First-principles data

Ga$_{2}$SeS, ultrathin sheet by sX-LDA → calculated largest energy gap near the Fermi level 2.537 eV, calculated energy gap between occupied and unoccupied states 2.537 eV
magnesium zinc chromium nitride (MgZn$_{2}$CrN$_{4}$) (Pmn2$_{1}$), Cd$_{Zn}$, 1/8 substitution by r2SCAN+rVV10 → calculated largest energy gap near the Fermi level 1.359 eV, calculated energy gap between occupied and unoccupied states 1.359 eV
Rb2TaSCl5 (I4mm), neutral Cl vacancy (5-fold site), 36-atom cell by r2SCAN0 → calculated largest energy gap near the Fermi level 2.779 eV, largest atomic spin magnetic moment 0.727 Bohr magnetons
La4N2Se3 (C2/c) by HSE → calculated largest energy gap near the Fermi level 2.402 eV, calculated energy gap between occupied and unoccupied states 2.402 eV
Cs2Ca2PAs (P4mm), Bi substituting for P, 12.5% Bi by GGA-PBEsol → calculated largest energy gap near the Fermi level 1.565 eV, calculated energy gap between occupied and unoccupied states 1.565 eV
magnesium bismuth oxide (MgBi$_{2}$O$_{6}$) (P4$_{2}$/mnm), Ta$_{Bi}$, 1/8 substitution by HSE → calculated largest energy gap near the Fermi level 1.363 eV, calculated energy gap between occupied and unoccupied states 1.363 eV; vs experiment: MgBi2O6 (P42/mnm): band gap = 1.8 eV (approximate, n-type conducting)
K$_{3}$ReC$_{4}$N$_{4}$O$_{2}$ (P$\bar{1}$), N$_{C}^{0}$ (site 1 of 2), 28-atom host supercell by HSE → calculated largest energy gap near the Fermi level 2.071 eV, calculated energy gap between occupied and unoccupied states 1.748 eV, total spin magnetic moment of the cell 1 Bohr magnetons
scandium indium gallium nitride (Sc$_{3}$In$_{3}$Ga$_{2}$N$_{8}$) (P2/m) by N12-SX → calculated largest energy gap near the Fermi level 2.433 eV, calculated energy gap between occupied and unoccupied states 2.433 eV
wolframite-type InVO4 (P2/c), W substituting for V, 1 in 4 by HSE → calculated largest energy gap near the Fermi level 1.828 eV, calculated energy gap between occupied and unoccupied states 1.197 eV, total spin magnetic moment of the cell 1 Bohr magnetons, largest atomic spin magnetic moment 0.906 Bohr magnetons
Ba$_{2}$BO$_{3}$Br (P$\bar{3}$m1), Ga$_{B}$, 1/6 substitution by HSE → calculated largest energy gap near the Fermi level 4.748 eV, calculated energy gap between occupied and unoccupied states 4.748 eV
C-type Sc$_{2}$O$_{3}$, Y$_{Sc}$ (site 2 of 2), 1/16 substitution by GW (G₀W₀@r2SCAN) → calculated largest energy gap near the Fermi level 6.262 eV, calculated energy gap between occupied and unoccupied states 6.262 eV; vs experiment: undoped Sc2O3 (cubic, Ia-3): band gap = 6.0 eV
ICl (Cm), v$_{I}^{0}$ (next to 1 Cl and 1 I), 32-atom host supercell by rVV10 → calculated largest energy gap near the Fermi level 1.501 eV, calculated energy gap between occupied and unoccupied states 0.000 eV
beta-HgB$_{4}$O$_{7}$, Si$_{B}$ (site 2 of 2), 1/16 substitution by HSE → calculated largest energy gap near the Fermi level 4.024 eV, calculated energy gap between occupied and unoccupied states 0.000 eV
BaB2PbO6 (R-3) by GGA-PBEsol (remark: doubtful) → calculated largest energy gap near the Fermi level 2.742 eV
Hf$_{4}$S$_{3}$Se$_{5}$ (Pm) by r2SCAN+D3(BJ) → calculated largest energy gap near the Fermi level 0.886 eV, calculated energy gap between occupied and unoccupied states 0.886 eV
Ba3Y4O9 (R3) by HSE → calculated largest energy gap near the Fermi level 4.858 eV, calculated energy gap between occupied and unoccupied states 4.858 eV; vs experiment: band gap = 5.59 eV (powder, diffuse reflectance)
sodium magnesium iridium hydride (NaMgIrH$_{6}$) (F$\bar{4}$3m), Sn$_{Ir}$, 1/4 substitution by LDA → calculated largest energy gap near the Fermi level 1.551 eV, calculated energy gap between occupied and unoccupied states 0.000 eV
mercury zinc sulfide (HgZn$_{3}$S$_{4}$) (Pmn2$_{1}$), Cu$_{Zn}$ (site 1 of 2), 1/12 substitution by DD-r2SCANH → calculated largest energy gap near the Fermi level 1.381 eV, calculated energy gap between occupied and unoccupied states 1.065 eV, total spin magnetic moment of the cell 1 Bohr magnetons, largest atomic spin magnetic moment 0.504 Bohr magnetons
monoclinic HfO$_{2}$ (P2$_{1}$/c), Mg$_{Hf}$, 1/8 substitution by HSE → calculated largest energy gap near the Fermi level 3.705 eV, calculated energy gap between occupied and unoccupied states 1.781 eV, total spin magnetic moment of the cell 2 Bohr magnetons, largest atomic spin magnetic moment 0.803 Bohr magnetons; vs experiment: undoped HfO2 (monoclinic, P21/c): band gap = 5.8 eV
Bi$_{3}$PS$_{3}$ (P2$_{1}$/m) by SOGGA → calculated largest energy gap near the Fermi level 0.229 eV, calculated energy gap between occupied and unoccupied states 0.229 eV
Zr$_{3}$S$_{5}$Se (P1) by TPSSh → calculated largest energy gap near the Fermi level 1.408 eV, calculated energy gap between occupied and unoccupied states 1.408 eV
magnesium cadmium zinc sulfide (Mg$_{2}$CdZnS$_{4}$) (I$\bar{4}$2m) by r2SCANh → calculated largest energy gap near the Fermi level 3.527 eV, calculated energy gap between occupied and unoccupied states 3.527 eV
Sr$_{2}$MnGe$_{2}$OS$_{6}$ (P$\bar{4}$2$_{1}$m), In$_{Ge}$, 1/8 substitution by DD-r2SCANH (remark: not the ground state; doubtful: the k-mesh, or the interpolation on it, may be too coarse) → calculated largest energy gap near the Fermi level 2.706 eV; vs experiment: undoped Sr2MnGe2OS6 (P-421m): band gap = 3.2 eV (powder, diffuse reflectance)
Ge9Si7 (Cm), As substituting for Ge (site 8 of 9), 1 in 18 by r²SCAN → calculated largest energy gap near the Fermi level 0.496 eV, calculated energy gap between occupied and unoccupied states 0.000 eV
FrRb4H5 (Immm), F substituting for H (site 1 of 3), 1 in 15 by r2SCAN+D4 → calculated largest energy gap near the Fermi level 3.121 eV, calculated energy gap between occupied and unoccupied states 3.121 eV
monoclinic Ag$_{2}$CO$_{3}$ by HSE → calculated largest energy gap near the Fermi level 1.904 eV, calculated energy gap between occupied and unoccupied states 1.904 eV; vs experiment: band gap = 2.5 eV (monoclinic)
AgGaSTe (Cc), Ge substituting for Ga, 1 in 8 by HSE (remark: doubtful) → calculated largest energy gap near the Fermi level 0.704 eV
yttrium scandium oxide (Y$_{3}$ScO$_{6}$) (R$\bar{3}$) by r2SCAN+D3(BJ) → calculated largest energy gap near the Fermi level 5.239 eV, calculated energy gap between occupied and unoccupied states 5.239 eV
CaSnN2 (I-42d), O substituting for N, 1 in 16 by rSCAN → calculated largest energy gap near the Fermi level 1.573 eV, calculated energy gap between occupied and unoccupied states 0.000 eV; vs experiment: undoped CaSnN2 (R-3m): band gap = 2.3 eV (UV-vis diffuse reflectance)
In$_{3}$P$_{2}$As (C2) by r2SCAN+D4 → calculated largest energy gap near the Fermi level 0.749 eV, calculated energy gap between occupied and unoccupied states 0.749 eV
indium aluminum phosphide (In$_{2}$Al$_{3}$P$_{5}$) (Cm) by HSE → calculated largest energy gap near the Fermi level 2.231 eV, calculated energy gap between occupied and unoccupied states 2.231 eV
SnGeO$_{4}$ (Pmmm) by r²SCAN → calculated largest energy gap near the Fermi level 1.576 eV, calculated energy gap between occupied and unoccupied states 1.576 eV